With r2SCAN+rVV10, we obtain for the SnO2 (100) surface [#60] a surface energy of 1.82 J/m2.
Calculations on Mo4Cu5O12 [#12] with r²SCAN yield an energy of formation of -1.47 eV/atom.
Calculations on Rb2ZnFe2Te4 [Ibam] with r2SCAN+rVV10 yield a volume of 30.8 Å³/atom.
With PBEsol, we obtain for TiAl3Ga5O14 [#1] a net moment of 0.00 μB/atom.
Calculations on zircon-type YAsO4 [I41/amd] with r²SCAN yield a mean surface energy of the equilibrium shape of 0.87 J/m², a share of the equilibrium shape on its main form of face of 63 %, a flatness of the equilibrium shape of 1, an elongation of the equilibrium shape of 1.72, a sphericity of the equilibrium shape of 0.84 and a formation energy of a 5 nm particle of -2.521 eV per atom.
Calculations on HgMgSi2P4 [#82] with r²SCAN yield an electronic permittivity by r2SCAN of 9.74.
Calculations on CuAgSe [#63] with r²SCAN yield a volume of 20.0 Å³/atom. When CuAgSe (Pmmn) is measured, the volume is 17.57 Å³/atom (diffraction).
With r²SCAN, we obtain for the GaCuSr (221) surface [#198] a surface energy of 0.93 J/m2.
With r2SCAN+U, we obtain for RbNiO2 [I-42d] a net moment of 0.00 μB/atom.
With r²SCAN, we obtain for Pb3O2(OH)2·H2O [#137] a density-of-states mass of the electrons of 1.48 mₑ, a density-of-states mass of the holes of 14.51 mₑ, a mean hole mass in r2SCAN of 5.53 mₑ, an electrons' least distance to the next band, among the states near their edge of 0.00 eV, an electron mass in the lightest direction of 0.60 mₑ and an electron mass in the heaviest direction of 0.61 mₑ.
Calculations on the (001) surface of BaNb2O6 [C2221] with r²SCAN yield a surface energy of 0.97 J/m2.
Calculations on the (101) surface of NiIrGe2 [Pmn21] (sites: 1) with RPA, on RPBE's structures yield an adsorption energy of H in the RPA of -0.29 eV.
Calculations on the (0001) surface of Y5Te6 [R-3m] with r2SCAN+rVV10 yield a work function of 4.87 eV.
Calculations on CsTh4Al3Si7 [P-6m2] with r²SCAN yield a surface energy of the lowest termination of the easiest face of 0.19 J/m² and a work function of the lowest termination of the easiest face of 2.21 eV.
With r2SCAN, from the Fermi surface, we obtain for HfMoSi [Pnma] a mean plasma frequency of 3.04 eV.
With r²SCAN, we obtain for FeMn4BaGeAs2 [#123] a volume of 18.8 Å³/atom.
Calculations on ZnMg15S16 [#35] with r2SCAN, without spin-orbit coupling, over all directions yield a mean electron mass of 0.28 m_e.
Calculations on PtBeBr6 [#2] with r²SCAN yield a volume of 30.2 Å³/atom.
With r2SCAN+rVV10, we obtain for the CO2TeF6 (10-1) surface [#10] a surface energy of 0.11 J/m2.
Calculations on MoTe2 [#11] with r2SCAN+rVV10 yield a net moment of 0.00 μB/atom.
Calculations on K_{Ra} in MgRa2H2S2 [#139] with r2SCAN, against HSE06's band edges yield a defect's donor level, below the conduction-band bottom of 1.84 eV, a defect's acceptor level, above the valence-band top of 1.76 eV and a defect's deepest level, from the nearer band edge of 1.76 eV.
Calculations on Va_{S}^× in Zn2Sr3As2S2 [#15] (μ_S at the S-rich limit) with r2SCAN+rVV10 yield a defect formation energy of 4.21 eV.
With HSE06, we obtain for Ca2Sb2O7 [#227] a net moment of 0.00 μB/atom.
Calculations on Sc2HfWReOs3 [R3m] with r²SCAN yield a volume of 16.2 Å³/atom.
With DD-r2SCANH, we obtain for orthorhombic SiS2 [#72] a calculated band gap of 4.82 eV.
With r2SCAN+rVV10, we obtain for WAlCsSi2N5 [#1] a net moment of 0.00 μB/atom.
With r²SCAN, we obtain for Cu2ZnSiS4 [Cmcm] a net moment of 0.00 μB/atom.
With r2SCAN+rVV10, we obtain for AgBaC8 [#183] an energy of formation of -0.06 eV/atom.
With r2SCAN+U+rVV10, we obtain for the (310) surface of Fe2Cr4O15 [C2] (remark: perhaps lowered by a distortion) a surface energy of 0.52 J/m2.
Calculations on CdCa2S3 [#164] with r2SCAN+rVV10 yield an energy of formation of -1.90 eV/atom.
With r²SCAN, we obtain for the (112) surface of La3AlC [Imma] a work function of 2.73 eV.
With r²SCAN, we obtain for NiAs-type PtSb [P63/mmc] a density of 12.59 g/cm³, a cohesive energy of 4.54 eV/atom and a states at Fermi level of 0.447 per eV per atom.